Q: What does DFT-LDA give for a Ta atom occupying a Nb lattice site in ilmenite-type NbLiO3 (1 in 8)?
A: The calculated widest band gap in the vicinity of the Fermi level is 3.882 eV and the calculated energy gap between occupied and unoccupied states is 3.882 eV.
Measurements on undoped NbLiO3 (ferroelectric, congruent, R3c) find an optical gap of 3.94 eV (UV-VIS absorption).